First-principles data

| Formula | Space group | Case | Theory | Remark | Result | measured |
|---|---|---|---|---|---|---|
| ordered PbS0.4Se0.4Te0.2 | No. 160 | ε_[0001] = +1%, uniaxial | DFT (PBEsol) | - | calculated smallest direct gap 0.296 eV | - |
| ordered Ga0.25Al0.75N | No. 156 | ε_[0001] = +2.4%, uniaxial | r2SCAN meta-GGA | - | average strain perpendicular to the loading direction -0.419 % | - |
| SrP | Immm | - | DFT (PBEsol) | without LO-TO splitting | maximum zone-center phonon frequency (no LO-TO splitting) 435 cm-1 | - |
| Ca3GaO | Pm-3m | +0.8% biaxial strain in the (001) plane | HSE06 hybrid DFT | - | electronic density of states near the Fermi level (within about 0.2 eV) 0.517 states/eV per atom | - |
| CdAu3Y4 | No. 123 | - | HSE06 hybrid DFT | - | calculated band gap 0.00 eV | - |
| LiIrSe2 | R-3m | - | r2SCAN+D3(BJ) | - | orientationally averaged effective hole mass (harmonic average) 0.974 m0 | - |
| ordered PbCdS1.5Te0.5 | No. 6 | ε_[010] = +4.5%, uniaxial | r2SCAN+SOC | - | calculated band gap 1.03 eV | - |
| NbW4VC6 | P-6m2 | - | DFT (PBEsol) | - | bulk elastic modulus 364 GPa | - |
| ZnCu2Cl4 | No. 111 | - | AM05 | - | E_f -0.62 eV per atom | - |
| CdZnTe2 | Pmc21 | - | DFT (PBEsol) | - | V/N 30.9 A^3/atom | - |
| ZnAuCuZr | No. 216 | - | MACE-MPA-0 (machine-learned potential) | - | isotropic shear modulus μ (Hill approximation) 22.78 GPa; Young's modulus (Voigt–Reuss–Hill average) 64.28 GPa; ν (Hill average) 0.411; longitudinal wave velocity of the polycrystalline aggregate 3.820 km s⁻¹; transverse acoustic velocity vT in polycrystalline form 1.487 km s⁻¹; ΘD (elastic) 195.9 K | - |
| Sc2LaN | No. 166 | lattice fixed to that of YSc2N | DFT (PBEsol) | - | in-plane ρλ product 8.249 10⁻¹⁶ Ω m²; product of resistivity and electron mean free path along the c direction 17.41 10⁻¹⁶ Ω m² | - |
| InSb3SeTe5 | No. 160 | - | rVV10 | without LO-TO splitting | maximum zone-center phonon frequency (no LO-TO splitting) 161 cm-1 | - |
| rock-salt TiN | Fm-3m | +2.4% biaxial strain in the (111) plane | WC | - | electronic density of states near the Fermi level (within about 0.2 eV) 0.437 states/eV per atom; average vF 6.760 10⁵ m/s | - |
| YAs2P | No. 6 | - | r2SCAN meta-GGA | - | ⟨dNN⟩ (Y site, 9-fold coordination) 3.014 Å | - |
| ordered GaTe0.5S0.5 | No. 186 | pressure: 3 GPa | rVV10 | - | frequency of the lowest Γ-point optical mode (negative values denote imaginary frequencies) 24.98 cm-1 | - |
| ordered SrSn0.25Si0.5Ge0.25O3 | No. 1 | - | HSEsol | - | calculated band gap 4.44 eV | - |
| In4GaAs2Bi3 | No. 160 | - | PET-OMat-S (machine-learned potential) | metallic, and in good metals electrons carry most of the heat; the lattice part leaves out scattering by electrons, so may be too high | frequency of the lowest Γ-point optical mode (negative values denote imaginary frequencies) 18.14 cm-1; isotropic average of the lattice thermal conductivity tensor at 300 K 1.554 W m-1 K-1; κL (⊥ c, 300 K) 1.825 W m-1 K-1; κL,c(300 K) 1.013 W m-1 K-1; average κL at 300 K (isotopically pure) 1.556 W m-1 K-1 | - |
| K2VCl3F | Immm | - | HSE06 hybrid DFT | not the ground state | maximum local spin moment 2.404 μ_B | - |
| orthorhombic LaGaO3 | Pnma | - | BEEF-vdW | - | calculated band gap 3.28 eV | band gap 4.4 eV (orthorhombic perovskite) |
| Ga6InP7 | No. 160 | - | HSE06 hybrid DFT | - | calculated band gap 1.97 eV | - |
| PbSnSi2O8 | No. 65 | - | DFT (PBEsol) | - | transverse acoustic velocity vT in polycrystalline form 3.968 km s⁻¹; ΘD (elastic) 604.6 K | - |
| TiSeTe | P-3m1 | - | r2SCAN+rVV10 | - | frequency of the lowest Γ-point optical mode (negative values denote imaginary frequencies) 23.48 cm-1 | - |
| AlB2N3 | No. 8 | +2% (001) biaxial strain | DFT-LDA | - | V/N 8.7 A^3/atom | - |
| SnGe9Si2 | No. 156 | - | DFT (PBEsol) | - | isotropic shear modulus μ (Hill approximation) 42.11 GPa; Young's modulus (Voigt–Reuss–Hill average) 104.5 GPa; elastic constant C11 125.8 GPa; elastic constant C12 42.96 GPa; elastic constant C13 28.74 GPa; elastic constant C33 152.3 GPa | - |
| Al3CuAg2W2 | No. 99 | - | HSE06 hybrid DFT | - | electronic density of states near the Fermi level (within about 0.2 eV) 0.352 states/eV per atom | - |
| CuLi4NBrCl | No. 44 | - | DFT (PBEsol) | - | V/N 16.0 A^3/atom | - |
| Ba2ZrSnO6 | Fm-3m | - | GW (G0W0@r2SCAN) | - | calculated band gap 6.17 eV | BaZr0.5Sn0.5O3 (alloy, Pm-3m): band gap 4.2 eV (UV-vis diffuse reflectance at room temperature) |
| Mn3V6TiHf2 | No. 71 | - | r2SCAN-L | doubtful: it includes the strain energy of another functional's geometry | ΔH_mix relative to TiV2Mn (Immm) and HfV2Mn (Immm) 4.158 meV per atom | - |
| AgPt2B | No. 164 | - | DFT (PBEsol) | - | E_f -0.10 eV per atom | - |
| ordered ScTa0.5Nb0.5O4 | No. 5 | - | vdW-DF-cx | doubtful | orientationally averaged effective hole mass (harmonic average) 2.291 m0 | - |
| Rh2AgSn | Fm-3m | - | WC | - | calculated band gap 0.00 eV | - |